Q: What does MACE-MPA-0 (machine-learned potential) give for CoPdZn2N (P4/mmm)?
A: The bulk modulus is 134 GPa.

Q: What does MVS give for CrB4 (Immm)?
A: The density of states within about 0.2 eV of the Fermi level is 0.102 states/eV per atom.

Task: estimate the HISS result for CaMn2P2 (P-3m1) (+1.5% uniaxial strain along [0001]).
Answer: largest spin moment on one atom 4.572 μB
As measured, unstrained CaMn2P2 (P-3m1) has an ordered moment of 4.2 μB (single crystal, for Mn, 6 K, single-crystal neutron diffraction).

Q: What does PET-OMat-S (machine-learned potential) give for MgCdSi2Sb3P (P1)?
A: The shear modulus (Hill average) is 22.96 GPa, the Young's modulus (Hill average) is 59.36 GPa, the highest zone-centre vibration of the computed cell is 414.7 cm⁻¹, the energy of mixing from MgCdSi2P4 and MgCdSi2Sb4 in the I-4 structure is 18.56 meV/atom, the Poisson's ratio (Hill average) is 0.293 and the longitudinal speed of sound in a polycrystal is 4.259 km/s.

Task: estimate the MACE-MPA-0 (machine-learned potential) result for Ca3InAsO3 (P63/mmc).
Answer: energy of formation -1.77 eV per atom

Q: What does DFT-LDA give for TiSe (P63/mmc) (+0.5% uniaxial strain along [0001])?
A: The volume is 16.6 Å³ per atom.
Measurements on unstrained TiSe (P63/mmc) find a volume of 17.06 Å³/atom (diffraction).

Q: What does TASK give for Li4BaSb2 (lithium barium antimonide) (R-3m)?
A: The mean electron mass is 0.42 electron masses.

Task: estimate the r2SCAN+SOC result for Au2In2PdSb (gold indium palladium antimonide) (R3m) (remark: doubtful: it includes the strain energy of another functional's geometry).
Answer: energy of formation -0.19 eV per atom

Q: What does DFT (PBEsol) give for Si4C3Ge (I-42m)?
A: The volume is 12.5 Å³ per atom.

Task: estimate the r2SCAN meta-GGA result for Mg2Hg5S7 (magnesium mercury sulfide) (R3m).
Answer: computed band gap 0.42 eV

Q: What does r2SCAN meta-GGA give for Sr2Li2MgO2Se2 (I4/mmm)?
A: The static permittivity is 12.0.

Q: What does r2SCAN+SOC give for intermetallic TaNbV2Al2 (Imm2)?
A: The density of states within about 0.4 eV of the Fermi level is 0.792 states/eV per atom and the energy of mixing from TaVAl and NbVAl in the Imma structure is 2.458 meV/atom.

Task: estimate the HSE12+SOC result for MgLaPdSi2 (magnesium lanthanum palladium silicide) (I-4m2).
Answer: volume 19.2 Å³ per atom

Q: What does SCAN give for Nb2AlC (niobium aluminum carbide) (R3m)?
A: The density of states within about 0.2 eV of the Fermi level is 0.364 states/eV per atom and the mean Fermi velocity is 5.237 10⁵ m/s.

Q: What does PET-MAD-S 1.6 (machine-learned potential) give for InAl2GaAsP3 (Pm)?
A: The energy of formation is -0.54 eV per atom.

Task: estimate the DFT (PBEsol) result for CdO (I4/m).
Answer: lowest optical phonon at the zone centre (negative if imaginary) 34.78 cm⁻¹